First-principles data

ZnBeF4 (I41/a) was studied in HSE06, where its calculated min. direct gap equals 8.21 eV. Within PBE, Ca2NiSi2 (C2/m) is found to have a density ρ of 3.21 g/cm³, an E_hull (compound itself excluded from the hull) of 45 meV atom⁻¹, a cohesive energy of 4.07 eV/atom and a density of states at the Fermi energy of 0.54 per eV per atom. Li2Se (F-43m) was studied in r2SCAN, where its V/N equals 16.6 Å³/atom. Experiment gives Li2Se (Fm-3m) a volume of 18.05 Å³/atom (diffraction). Within r2SCAN, Li7Ti10Ni11Al11 (Pmm2) is found to have a V/N of 13.1 Å³/atom. FeCrO3 (R-3) was studied in r²SCAN+U, where its ferromagnetic stabilization energy at fixed geometry equals -155.5 meV per magnetic atom, its shift in FM stabilisation energy relative to antiparallel order for each 1% of volume expansion equals 5.76 meV per magnetic atom, its excess volume ΔV/V of the FM configuration over the antiparallel configuration equals 1.59 %, its moment magnitude with parallel spin alignment relative to that with antiparallel alignment equals 1.03, its absolute change in E_AFM − EFM at ΔV/V = +1% equals 5.76 meV per magnetic atom and its unsigned relative volume change to equalize the energies of the two spin orders equals 24.9 %. Within r²SCAN+D3, RbCH4(HF2) (Imm2) is found to have a net magnetization of 0.00 μB per atom. Within r2SCAN, fcc VH2 is found to have a net magnetization of 0.00 μB per atom. NiAs-type CrSe was studied in r2SCAN, where its maximum spin polarization of the current over all directions equals 0.0 %, its largest altermagnetic band splitting equals 0.00 eV, its mean altermagnetic band splitting equals 0.000 eV and its energy of the lowest non-altermagnetic order relative to the lowest altermagnetic order equals -217.8 meV per magnetic atom. Within HSEsol, NaCuBe2As2 (P-3m1) is found to have a net magnetization of 0.00 μB per atom. BaHgO2 (R-3m) was studied in G0W0 from r²SCAN, before the exciton, where its calculated QP gap Eg (G₀W₀, no e–h interaction) equals 4.61 eV. SrPd3Al2 (P6/mmm) was studied in r2SCAN, where its ΔEf equals -0.86 eV/atom. Within r2SCAN, NaTmF4 (Cmcm) is found to have a V/N of 12.1 Å³/atom. AgTaSe3 (Cmcm) was studied in r2SCAN, where its net magnetization equals 0.00 μB per atom. Within HSE06, Eu2SiN3H (Immm) is found to have a highest magnetic moment on any atom of 5.95 μ_B, a magnetisation μ0M of 0.00 T and a magnetic energy difference ΔE = E_other − EFM (lowest-energy other order) of -2 meV per magnetic atom. Within r2SCAN, Li7Pt2As3 (P3m1) is found to have a ΔEf of -0.71 eV/atom. MnC3S (C2/m) was studied in r2SCAN, where its density ρ equals 2.63 g/cm³, its E_hull (compound itself excluded from the hull) equals 56 meV atom⁻¹, its cohesive energy equals 6.20 eV/atom and its density of states at the Fermi energy equals 0.00 per eV per atom. Within PBE, Li2Eu2Te3 (R-3m) is found to have a highest magnetic moment on any atom of 6.87 μ_B, a magnetisation μ0M of 0.78 T, a magnitude of the spin polarization at the Fermi level of 100 % and a magnetic energy difference ΔE = E_other − EFM (lowest-energy other order) of 0.0 meV per magnetic atom. LiCo2(PO4)2 (C2) was studied in r²SCAN+U, where its net magnetization equals 0.00 μB per atom. Within r2SCAN, Ar2AgVF6 (Fm-3m) is found to have a net magnetization of 0.00 μB per atom. Li3BeCd2P3 (Cc) was studied in r2SCAN, where its modulus of elasticity in shear equals 45 GPa and its Young modulus equals 108 GPa. Lu2Mn13O16 (C2/m) was studied in r²SCAN+U, where its net magnetization equals 0.16 μB per atom. KLiPdS2 (C2/m) was studied in r²SCAN+rVV10, where its density ρ equals 3.50 g/cm³, its E_hull (compound itself excluded from the hull) equals 94 meV atom⁻¹ and its cohesive energy equals 3.63 eV/atom. (C3H7ON)(CH4ON2)3 (P-1) was studied in diffusion Monte Carlo on cohesion (with LDA's fixed nodes), where its E_coh (DMC) equals 4.23 eV/atom. Within r²SCAN+rVV10, BaGdTh2As4 (R-3m) (remark: the magnetic order is undecided) is found to have a net magnetization of 0.00 μB per atom. MoSI (F-43m) was studied in HSE06 with spin-orbit coupling, where its calculated band gap equals 1.71 eV. Within r2SCAN, Ca3ScPd12Ge2 (P21/m) is found to have a ΔEf of -0.71 eV/atom. Sr2Au3P2I (R-3m) was studied in PBE, where its net magnetization equals 0.00 μB per atom. Within r²SCAN+rVV10, Rb2MoCl4 (I4/mmm) is found to have a ΔEf of -1.81 eV/atom. FeAl (I4/mmm) was studied in r2SCAN, where its net magnetization equals 1.12 μB per atom. Within r2SCAN, Y4NiSb4 (Immm) is found to have a V/N of 27.1 Å³/atom. K2SnSe3 (C2/m) was studied in HSE06, where its calculated min. direct gap equals 2.46 eV. Within r2SCAN, K2S2O7 (C2/c) is found to have a density ρ of 2.58 g/cm³, an E_hull (compound itself excluded from the hull) of -61 meV atom⁻¹ and a cohesive energy of 4.31 eV/atom. Experiment gives it a density of 2.512 g/cm³ (monoclinic).